{"compound": "yttrium osmium silicide YOs3Si2", "space_group": "P6/mmm", "method": "DFT-PBE", "density ρ [g/cm3]": 12.08, "formation energy with respect to competing phases [meV per atom]": 174, "atomization energy per atom [eV per atom]": 6.84, "density of states at the Fermi level [per eV per atom]": 0.92}
{"compound": "lanthanum platinum germanide La4Pt3Ge4", "space_group": "Cm", "method": "DFT-r2SCAN", "density ρ [g/cm3]": 8.75, "atomization energy per atom [eV per atom]": 5.48, "density of states at the Fermi level [per eV per atom]": 0.531}
{"compound": "ordered CsBa0.5Sr0.5I3", "space_group": "C2/m", "method": "DFT-HSE06", "calculated smallest direct band-gap energy Eg,dir [eV]": 4.77}
{"compound": "actinium nickel technetium oxide Ac2NiTcO6", "space_group": "P4/mbm", "method": "r2SCAN+U", "largest atomic magnetic moment [μB]": 1.64, "magnetic polarization J [T]": 0.00, "lowest energy among non-FM spin configurations, referenced to FM [meV per magnetic atom]": -119}
{"compound": "cesium silver aluminum carbide Cs2AgAlC6", "space_group": "Cm", "method": "DFT-r2SCAN", "density ρ [g/cm3]": 2.98, "atomization energy per atom [eV per atom]": 5.03}
{"compound": "triclinic disilver dimolybdate", "method": "r2SCANh", "heat of formation [eV per atom]": -1.6}
{"compound": "LiVO3", "space_group": "Cmce", "method": "r2SCAN+rVV10", "density ρ [g/cm3]": 2.64, "formation energy with respect to competing phases [meV per atom]": 26, "atomization energy per atom [eV per atom]": 5.55, "experimental value": "LiVO3 (C2/c): density 3.005 g/cm³ (single crystal, Archimedes)"}
{"compound": "B2Mn2NiO6", "space_group": "P21212", "method": "r2SCAN+U", "E(lowest non-altermagnetic order) − E(lowest altermagnetic order) [meV per magnetic atom]": 1.0}
{"compound": "BaPb5", "space_group": "P6/mmm", "method": "r2SCAN+rVV10", "density ρ [g/cm3]": 10.00, "formation energy with respect to competing phases [meV per atom]": 7, "atomization energy per atom [eV per atom]": 3.28, "density of states at the Fermi level [per eV per atom]": 0.43}
{"compound": "sodium chromium oxide Na3CrO4", "space_group": "I-42m", "system": "j: 0.1, double counting: following, kelvin: 600", "method": "PBEsol+DMFT at 600 K with J = 0.1 eV, paramagnetic", "band gap of the paramagnetic state from DMFT [eV]": 0.0, "largest long-lived local moment along one axis in paramagnetic DMFT [μB]": 0.7, "largest instantaneous local magnetic moment along one axis from DMFT [μB]": 1.60}
{"compound": "ScCoNi2", "space_group": "P63/mmc", "method": "DFT-r2SCAN", "net magnetic moment μ [μB per atom]": 0.4}
{"compound": "silver strontium tin selenide Ag2SrSnSe4", "space_group": "I-42m", "method": "DFT-HSE06", "volume per atom [A^3/atom]": 27}
{"compound": "manganese diiodide (MnI2)", "space_group": "Ibam", "method": "HSE06+D3", "calculated bandgap [eV]": 4.0, "experimental value": "MnI2 (P-3m1): band gap 4.4 eV (film, 1 layer, scanning tunnelling microscopy and spectroscopy)"}
{"compound": "uranous silicate (USiO4)", "space_group": "I41/amd", "method": "r2SCAN+U", "density ρ [g/cm3]": 7.14, "formation energy with respect to competing phases [meV per atom]": -12, "experimental value": "density 7.155 g/cm³ (coffinite (zircon type), 298 K, X-ray diffraction)"}
{"compound": "F4Lu2O3Zr", "space_group": "Aem2", "method": "DFT-r2SCAN", "density ρ [g/cm3]": 8.18, "formation energy with respect to competing phases [meV per atom]": 22, "atomization energy per atom [eV per atom]": 6.75}
{"compound": "rubidium bismuth bromide Rb3Bi2Br9", "space_group": "R3", "method": "r2SCAN+rVV10", "volume per atom [A^3/atom]": 39}
{"compound": "sodium vanadium oxide NaV4O5", "space_group": "Cm", "method": "r2SCAN+U", "remark": "the magnetic order is undecided", "net magnetic moment μ [μB per atom]": 0.0}
{"compound": "K2NiF4-type Ba2S4Zr", "method": "DD-r2SCANH with spin-orbit coupling", "calculated bandgap [eV]": 1.8}
{"compound": "Y-U-Os compound Y3UOs4", "space_group": "Im-3m", "method": "DFT-PBE", "volume per atom [A^3/atom]": 20}
{"compound": "titanium nickel aluminum silicide Ti3Ni3AlSi2", "space_group": "P-62m", "method": "DFT-r2SCAN", "modulus of rigidity [GPa]": 94.4, "Young's modulus E [GPa]": 239}
{"compound": "ZnCo2Mn2S5", "space_group": "P3m1", "method": "r2SCAN+rVV10", "volume per atom [A^3/atom]": 19}
{"compound": "Ni6H", "space_group": "P-31m", "method": "DFT-r2SCAN", "heat of formation [eV per atom]": 0.1}
{"compound": "Np-Pt-Bi compound NpPtBi", "space_group": "F-43m", "method": "DFT-r2SCAN", "net magnetic moment μ [μB per atom]": 0.0}
{"compound": "cubic trisodium bismuthide", "method": "DFT-HSE06", "calculated smallest direct band-gap energy Eg,dir [eV]": 0.20, "experimental value": "Na3Bi (6-layer polytype, P63/mmc): band gap 0.07 eV (film, 4 layers, 4.5 K, scanning tunnelling spectroscopy)"}